Calculated properties

[HSE] MgNb2O6 (P42/mnm): computed band gap = 3.60 eV [expt.: MgNb2O6 (Pbcn): optical gap = 4.2 eV (single crystal, 15 K, optical absorption edge)]
[r²SCAN] MgScAlO4 (R3m): density = 3.54 g/cm³, energy above competing phases = 54 meV/atom, cohesive energy = 6.33 eV/atom
[r²SCAN+rVV10] Cd5OS4 (I-4): net magnetic moment = 0.00 μB per atom
[r²SCAN] HoPdGa4 (Cmcm): volume = 17.8 Å³ per atom